Simulation summary

Within GGA-PBE, NbRu₂Al [Fm3̄m] is found to have a cell length a of 6.183 Å, a ρ of 9.050 g/cm^3, a mean nearest-neighbor separation of 2.677 Å and a min. internuclear distance of 2.677 Å. In the lab, NbRu2Al (Fm-3m) shows a = 6.15 Å (295 K, powder X-ray diffraction).
Within PBE+D3(BJ), Bi2Sb2STe3Se2 [Pm] is found to have a volume of 29.7 Å³/atom.
Within PBE+D3(BJ), substitutional As on the S site (As_S) (next to 3 Zr) in ZrMoS₄ [P6̄m2] (1 of 16 replaced) is found to have an electronic density of states near the Fermi level (within about 0.4 eV) of 0.302 states/eV per atom.
Within SevenNet-l3i5 (machine-learned potential), a neutral W vacancy (site 2 of 2) in W2MoCrN4 [Cm] (24-atom cell, from the pure elements) is found to have a formation enthalpy of -0.29 eV.
Within GGA-PBE, the (112̄0) surface of InGaAlN₃ [P3m1] (d_slab = 6.6 Å) is found to have an ionization energy of 5.41 eV.
Within MACE-MPA-0 (machine-learned potential), the (10-11) surface of ilmenite-type NaNbO3 [R-3] (8.9 Å film) is found to have an E_surf of 0.61 J/m².
Within r²SCAN+D3(BJ), an ultrathin sheet of Sn₃SSe₅ [Cm] (2 monolayers) is found to have a harmonic average of the effective mass of holes over crystal directions of 0.360 m0.
Within PBEsol+D3(BJ), a sheet of BiSb3Se6 [Cm] (1 layer) is found to have a theoretical E_g of 0.59 eV.
The (11-20) surface of InGaPAs [R3m] (8.3 Å film) was studied in HSE, where its theoretical direct gap E_g,dir equals 1.864 eV.
AlNbN₂ [R3̄m] was studied in GGA-PBEsol, where its theoretical E_g equals 0.00 eV.
Within GGA-PBEsol, the (110) surface of TiRu2Cu [P4/mmm] (8.7 Å film) is found to have an E_surf of 2.14 J/m².
A neutral Si vacancy (V_Si) in pyrite-type SiP₂ [Pa3̄] (simulation box of 24 atoms) was studied in GGA-PBE, where its electronic density of states near the Fermi level (within about 0.4 eV) equals 0.314 states/eV per atom.
Within GGA-PBE, the (100) surface of CSi3 [Fmm2] (5.1 Å film) is found to have a mean nearest-neighbor separation of 1.888 Å, a slab thickness between the outermost nuclei of 3.828 Å and a min. internuclear distance of 1.812 Å.
The (111) surface of AgCo3 [Pm-3m] (6.4 Å film) was studied in GGA-PBE, where its electronic density of states near the Fermi level (within about 0.2 eV) equals 0.945 states/eV per atom, its spin polarization P close to the Fermi level equals -75.84 % and its maximum spin magnetic moment on a single atom equals 1.841 μ_B.
The (010) surface of orthorhombic Cu₂GeSe₃ [Imm2] (d_slab = 5.9 Å) was studied in r²SCAN+rVV10, where its theoretical E_g equals 0.00 eV. In the lab, bulk Cu2GeSe3 (Imm2) shows a band gap of 0.8 eV.
GaAlP₂ [P3m1] was studied in GGA-PBE, where its cell length a equals 3.884 Å, its cell parameter along the c axis equals 12.77 Å, its ρ equals 3.158 g/cm^3, its mean nearest-neighbor separation equals 2.381 Å and its min. internuclear distance equals 2.379 Å.
Within GGA-PBEsol, the (11-20) surface of LuLa [P-6m2] (10.6 Å film) is found to have an E_surf of 0.97 J/m².
Within HSE06@PBE, HfZrO₄ [Pmmn] is found to have a theoretical direct gap E_g,dir of 6.213 eV.
A neutral Ga vacancy (V_Ga) (site 1 of 4) in Ga₄AlAs₅ [Cm] (simulation box of 30 atoms) was studied in LDA, where its theoretical width of the largest electronic gap close to E_F equals 0.307 eV and its theoretical E_LUMO − E_HOMO equals 0.000 eV. Measurements on Al0.2Ga0.8As (alloy, F-43m) find a band gap of 1.76 eV (film, low temperature, -400 mV bias, photocurrent onset).
Within SevenNet-l3i5 (machine-learned potential), Y₂TaNbO₈ [C222] is found to have a ΔE_f of -3.09 eV atom⁻¹.
A substitutional Ga dopant (Ga_Zn) in hexagonal close-packed Zn (1 of 36 replaced) was studied in r²SCAN, where its electronic density of states near the Fermi level (within about 0.4 eV) equals 0.179 states/eV per atom.
An ultrathin sheet of NbSSe [R3m] (1 monolayer) was studied in GGA-PBE (remark: doubtful: it includes the strain energy of another functional's geometry), where its ΔE_f equals -0.92 eV atom⁻¹.
Zr₄CN [Cmmm] was studied in PET-MAD-S 1.6 (machine-learned potential), where its lowest zone-centre optic mode frequency (negative when imaginary) equals 30.22 cm-1.
Within PBE+D3(BJ), a neutral S vacancy (V_S) (site 1 of 4) in NbMo₃S₈ [P6̄m2] (simulation box of 36 atoms) is found to have an electronic density of states near the Fermi level (within about 0.4 eV) of 0.235 states/eV per atom.
An ultrathin sheet of VSe₂ [P3̄m1] (2 monolayers) was studied in rev-vdW-DF2, where its electronic density of states near the Fermi level (within about 0.2 eV) equals 0.800 states/eV per atom.
Within PET-OMAD-S (machine-learned potential), WMoPt₃Al₇ [P312] is found to have a shear modulus (VRH average) of 74.23 GPa, a Young's modulus (Voigt–Reuss–Hill average) of 193.1 GPa, an elastic stiffness coefficient c11 of 256.8 GPa, an elastic stiffness coefficient c12 of 120.0 GPa, an elastic stiffness coefficient c13 of 94.55 GPa and an elastic stiffness coefficient c33 of 321.0 GPa.
A neutral Pt vacancy in Pt2Al3 [P-3m1] (45-atom cell) was studied in LDA, where its electronic density of states near the Fermi level (within about 0.4 eV) equals 0.211 states/eV per atom.
Within GGA-PBE, P substituting for O in rutile GeO2 [P42/mnm] (1 in 16) is found to have a theoretical width of the largest electronic gap close to E_F of 0.419 eV and a theoretical E_LUMO − E_HOMO of 0.000 eV. As measured, undoped GeO2 (rutile, P42/mnm) has a band gap of 4.68 eV (10 K, optical absorption).
Within GGA-PBE, a (001) slab of NiSi (thickness ≈ 8 Å, Al substituted for the outermost Si) is found to have a work function of 4.01 eV.
Ga2Al2PAs3 [P1] was studied in GGA-PBEsol, where its cell length a equals 3.973 Å, its unit cell dimension b equals 6.874 Å and its cell parameter along the c axis equals 6.875 Å.
Mn₃TiNb₂P₆ [P3̄1m] was studied in GGA-PBE, where its electronic density of states near the Fermi level (within about 0.4 eV) equals 0.660 states/eV per atom, its spin polarization P close to the Fermi level equals -20.93 %, its maximum spin magnetic moment on a single atom equals 2.124 μ_B and its formation energy referenced to the P3̄m1 phases of MnTiP₂ and MnNbP₂ equals 4.154 meV per atom.
Within rVV10, the (100) surface of TaSiAs [P4/nmm] (d_slab = 3.5 Å) is found to have a work function of 4.87 eV.